Computed values

Crystal & Space group & Case & Method & Result & measured \\
\hline
ZrTi$_2$B$_6$ & No. 166 & - & PET-OMAD-S (machine-learned potential) & Hill shear modulus 222.6 GPa; aggregate Young's modulus Y (VRH) 504.8 GPa; maximum phonon frequency at Γ (simulation cell) 877.5 cm⁻¹; E$_{mix}$ (ref. TiB$_2$ and ZrB$_2$, both P6/mmm) 37.26 meV atom⁻¹; Poisson's ratio (Voigt–Reuss–Hill average) 0.134; polycrystalline longitudinal elastic wave velocity v$_l$ 10.12 km/s & - \\
ordered NbAs$_{0.5}$P$_{0.5}$ & No. 187 & - & PET-MAD-S 1.6 (machine-learned potential) & Hill shear modulus 109.7 GPa; aggregate Young's modulus Y (VRH) 268.7 GPa; c$_{11}$ 249.5 GPa; c$_{12}$ 92.29 GPa; c$_{13}$ 114.4 GPa; c$_{33}$ 352.3 GPa & - \\
ordered K$_2$Te$_{0.25}$Se$_{0.75}$ & No. 221 & - & PET-OMAD-S (machine-learned potential) & Hill shear modulus 7.99 GPa; aggregate Young's modulus Y (VRH) 20.64 GPa; maximum phonon frequency at Γ (simulation cell) 152.0 cm⁻¹; E$_{mix}$ (ref. K$_2$Te and K$_2$Se, both Fm$\bar{3}$m) 5.384 meV atom⁻¹; Poisson's ratio (Voigt–Reuss–Hill average) 0.291; polycrystalline longitudinal elastic wave velocity v$_l$ 3.339 km/s & - \\
NaHg$_2$ & No. 191 & - & PET-OMAD-S (machine-learned potential) & Hill shear modulus 11.89 GPa; aggregate Young's modulus Y (VRH) 31.75 GPa; c$_{11}$ 60.00 GPa; c$_{12}$ 33.85 GPa; c$_{13}$ 16.68 GPa; c$_{33}$ 43.74 GPa & - \\
HfNbC$_2$ & No. 123 & - & PET-MAD-S 1.6 (machine-learned potential) & Hill shear modulus 177.7 GPa; aggregate Young's modulus Y (VRH) 431.7 GPa; c$_{11}$ 489.3 GPa; c$_{12}$ 177.0 GPa; c$_{13}$ 88.81 GPa; c$_{33}$ 580.8 GPa & - \\
Cd2TeS & P-4m2 & - & PET-OMAD-S (machine-learned potential) & Hill shear modulus 14.48 GPa; aggregate Young's modulus Y (VRH) 39.48 GPa; maximum phonon frequency at Γ (simulation cell) 252.3 cm⁻¹; E$_{mix}$ (ref. CdTe and CdS, both F$\bar{4}$3m) 35.32 meV atom⁻¹; Poisson's ratio (Voigt–Reuss–Hill average) 0.363; polycrystalline longitudinal elastic wave velocity v$_l$ 3.515 km/s & - \\
B$_2$NP & No. 122 & - & SevenNet-0 (machine-learned potential) & Hill shear modulus 81.75 GPa; aggregate Young's modulus Y (VRH) 211.3 GPa; c$_{11}$ 263.1 GPa; c$_{12}$ 147.5 GPa; c$_{13}$ 118.2 GPa; c$_{33}$ 239.3 GPa & - \\
ordered Ta$_{0.5}$Nb$_{0.5}$Mo & No. 35 & - & PET-OMAD-S (machine-learned potential) & Hill shear modulus 61.89 GPa; aggregate Young's modulus Y (VRH) 168.8 GPa; Poisson's ratio (Voigt–Reuss–Hill average) 0.364; polycrystalline longitudinal elastic wave velocity v$_l$ 4.948 km/s; polycrystalline shear wave velocity 2.290 km/s; Debye temperature (elastic) 302.4 K & - \\
TaNbC & No. 156 & - & MACE-MPA-0 (machine-learned potential) & Hill shear modulus 105.0 GPa; aggregate Young's modulus Y (VRH) 277.4 GPa; c$_{11}$ 438.6 GPa; c$_{12}$ 166.0 GPa; c$_{13}$ 166.8 GPa; c$_{33}$ 458.4 GPa & - \\
TaWC & No. 156 & - & PET-MAD-S 1.6 (machine-learned potential) & Hill shear modulus 129.0 GPa; aggregate Young's modulus Y (VRH) 337.2 GPa; c$_{11}$ 473.5 GPa; c$_{12}$ 185.1 GPa; c$_{13}$ 203.8 GPa; c$_{33}$ 493.2 GPa & - \\
cubic zinc sulfide & - & uniaxial strain ε = -1.5% along [111] & PBEsol & Hill shear modulus 34.47 GPa; aggregate Young's modulus Y (VRH) 90.74 GPa; E$_{strained}$ − E$_{unstrained}$ 1.941 meV atom⁻¹; Poisson's ratio (Voigt–Reuss–Hill average) 0.316; polycrystalline longitudinal elastic wave velocity v$_l$ 5.490 km/s & unstrained ZnS (F-43m): Young's modulus 74.5 GPa (Cleartran grade); unstrained ZnS (β, F-43m): shear modulus 31.2 GPa, Poisson's ratio 0.32, longitudinal speed of sound 5.51 km/s \\
AgCuSn$_2$ & No. 164 & - & MACE-MPA-0 (machine-learned potential) & Hill shear modulus 18.10 GPa; aggregate Young's modulus Y (VRH) 49.07 GPa; c$_{11}$ 78.05 GPa; c$_{12}$ 51.82 GPa; c$_{13}$ 39.38 GPa; c$_{33}$ 92.49 GPa & - \\
CuWAl6 & P4/mmm & - & EAM (force field) & Hill shear modulus 33.58 GPa; aggregate Young's modulus Y (VRH) 88.99 GPa; c$_{11}$ 122.0 GPa; c$_{12}$ 76.13 GPa; c$_{13}$ 67.97 GPa; c$_{33}$ 101.5 GPa & - \\
InGaN2 & R-3m & -1% biaxial strain in the (0001) plane & PBEsol & Hill shear modulus 109.7 GPa; aggregate Young's modulus Y (VRH) 281.0 GPa; c$_{11}$ 369.2 GPa; c$_{12}$ 167.7 GPa; c$_{13}$ 104.3 GPa & - \\
zinc oxide (ZnO) & No. 216 & - & PBEsol & Hill shear modulus 38.87 GPa; aggregate Young's modulus Y (VRH) 107.0 GPa; c$_{11}$ 169.6 GPa; c$_{12}$ 132.7 GPa; c$_{44}$ 63.66 GPa; maximum phonon frequency at Γ (simulation cell) 529.1 cm⁻¹ & ZnO (P63mc): Young's modulus 124 GPa (298 K); ZnO (hexagonal, P63mc): shear modulus 45 GPa (293 K, polycrystal average from single-crystal data) \\
Sc$_4$NiPd$_3$Sb$_4$ & No. 215 & - & PBEsol & Hill shear modulus 55.68 GPa; aggregate Young's modulus Y (VRH) 143.3 GPa; maximum phonon frequency at Γ (simulation cell) 245.7 cm⁻¹; E$_{mix}$ (ref. ScNiSb and ScPdSb, both F$\bar{4}$3m) 6.183 meV atom⁻¹; Poisson's ratio (Voigt–Reuss–Hill average) 0.287; polycrystalline longitudinal elastic wave velocity v$_l$ 5.101 km/s & - \\
LiScS$_2$ & No. 166 & uniaxial strain ε = +0.75% along [1$\bar{1}$00] & PBEsol & Hill shear modulus 39.58 GPa; aggregate Young's modulus Y (VRH) 96.92 GPa; E$_{strained}$ − E$_{unstrained}$ 0.358 meV atom⁻¹; tension-positive uniaxial stress 0.945 GPa; Poisson's ratio (Voigt–Reuss–Hill average) 0.224 & - \\
IrPd$_3$ & No. 221 & - & PET-OMAD-S (machine-learned potential) & Hill shear modulus 94.40 GPa; aggregate Young's modulus Y (VRH) 248.6 GPa; maximum phonon frequency at Γ (simulation cell) 230.1 cm⁻¹; mixing energy relative to Pd and Ir in the Fm$\bar{3}$m structure 133.1 meV atom⁻¹; Poisson's ratio (Voigt–Reuss–Hill average) 0.317; polycrystalline longitudinal elastic wave velocity v$_l$ 4.871 km/s & - \\
AuGaO$_2$ & No. 166 & - & PET-OMat-S (machine-learned potential) & Hill shear modulus 55.11 GPa; aggregate Young's modulus Y (VRH) 147.4 GPa; c$_{11}$ 222.8 GPa; c$_{12}$ 91.39 GPa; c$_{13}$ 92.24 GPa; c$_{33}$ 402.9 GPa & - \\
chalcopyrite copper indium diselenide & No. 122 & - & PBEsol & Hill shear modulus 22.49 GPa; aggregate Young's modulus Y (VRH) 60.29 GPa; c$_{11}$ 80.45 GPa; c$_{12}$ 53.94 GPa; c$_{13}$ 54.05 GPa; c$_{33}$ 81.21 GPa & shear modulus 21.81 GPa (polycrystal, 295 K, from pulse-echo speeds of sound), Young's modulus 68.8 GPa (chalcopyrite, ultrasound) \\
ordered Ta$_{0.5}$Nb$_{0.5}$N & No. 187 & - & PET-OMat-S (machine-learned potential) & Hill shear modulus 218.0 GPa; aggregate Young's modulus Y (VRH) 536.4 GPa; c$_{11}$ 615.6 GPa; c$_{12}$ 192.0 GPa; c$_{13}$ 151.7 GPa; c$_{33}$ 770.8 GPa & - \\
YScGaN$_3$ & No. 156 & - & PET-OMat-S+D3(BJ) (machine-learned potential) & Hill shear modulus 75.28 GPa; aggregate Young's modulus Y (VRH) 198.7 GPa; c$_{11}$ 328.7 GPa; c$_{12}$ 133.5 GPa; c$_{13}$ 91.55 GPa; c$_{33}$ 359.2 GPa & - \\
ZnTe & F-43m & - & PBEsol & Hill shear modulus 24.15 GPa; aggregate Young's modulus Y (VRH) 62.74 GPa; c$_{11}$ 72.93 GPa; c$_{12}$ 41.61 GPa; c$_{44}$ 32.29 GPa & shear modulus 23.5 GPa, Young's modulus 61.1 GPa, C11 72.2 GPa (cubic), C12 42.3 GPa, C44 31.2 GPa (cubic) \\
vacancy-ordered double perovskite cesium hexachlorostannate & - & - & PBEsol & Hill shear modulus 6.12 GPa; aggregate Young's modulus Y (VRH) 15.49 GPa; c$_{11}$ 17.25 GPa; c$_{12}$ 7.95 GPa; c$_{44}$ 7.35 GPa & - \\
BeZnTe$_2$ & No. 115 & - & PET-OMAD-S (machine-learned potential) & Hill shear modulus 31.27 GPa; aggregate Young's modulus Y (VRH) 78.47 GPa; maximum phonon frequency at Γ (simulation cell) 473.7 cm⁻¹; E$_{mix}$ (ref. ZnTe and BeTe, both F$\bar{4}$3m) 15.43 meV atom⁻¹; Poisson's ratio (Voigt–Reuss–Hill average) 0.255; polycrystalline longitudinal elastic wave velocity v$_l$ 4.163 km/s & - \\
ScAl$_2$N$_3$ & No. 119 & - & PET-OMAD-S (machine-learned potential) & Hill shear modulus 71.08 GPa; aggregate Young's modulus Y (VRH) 187.8 GPa; c$_{11}$ 318.0 GPa; c$_{12}$ 66.87 GPa; c$_{13}$ 144.2 GPa; c$_{33}$ 229.9 GPa & - \\
Cs3RbBr4 & Pm-3m & - & PBE & Hill shear modulus 5.36 GPa; aggregate Young's modulus Y (VRH) 13.78 GPa; maximum phonon frequency at Γ (simulation cell) 74.93 cm⁻¹; E$_{mix}$ (ref. RbBr and CsBr, both Fm$\bar{3}$m) 6.558 meV atom⁻¹; Poisson's ratio (Voigt–Reuss–Hill average) 0.285; polycrystalline longitudinal elastic wave velocity v$_l$ 2.286 km/s & - \\
In$_2$BP$_3$ & No. 119 & - & PET-OMAD-S (machine-learned potential) & Hill shear modulus 37.27 GPa; aggregate Young's modulus Y (VRH) 97.58 GPa; c$_{11}$ 138.8 GPa; c$_{12}$ 43.14 GPa; c$_{13}$ 64.11 GPa; c$_{33}$ 151.4 GPa & - \\
ordered Ga$_{0.75}$Al$_{0.25}$Sb & No. 115 & - & PBEsol & Hill shear modulus 30.66 GPa; aggregate Young's modulus Y (VRH) 77.03 GPa; c$_{11}$ 99.09 GPa; c$_{12}$ 21.07 GPa; c$_{13}$ 38.31 GPa & - \\
Ga2AlP2Sb & P3m1 & - & LDA & Hill shear modulus 41.38 GPa; aggregate Young's modulus Y (VRH) 104.8 GPa; c$_{11}$ 135.4 GPa; c$_{12}$ 48.48 GPa; c$_{13}$ 38.51 GPa; c$_{33}$ 151.4 GPa & - \\
defect chalcopyrite HgAl$_2$Se$_4$ & - & - & PET-OMAD-S (machine-learned potential) & Hill shear modulus 19.49 GPa; aggregate Young's modulus Y (VRH) 49.44 GPa; c$_{11}$ 51.56 GPa; c$_{12}$ 22.98 GPa; c$_{13}$ 29.77 GPa; c$_{33}$ 52.88 GPa & - \\
MoTaC$_2$ & No. 164 & - & PET-OMat-S (machine-learned potential) & Hill shear modulus 169.7 GPa; aggregate Young's modulus Y (VRH) 427.2 GPa; c$_{11}$ 469.8 GPa; c$_{12}$ 119.7 GPa; c$_{13}$ 241.2 GPa; c$_{33}$ 582.6 GPa & - \\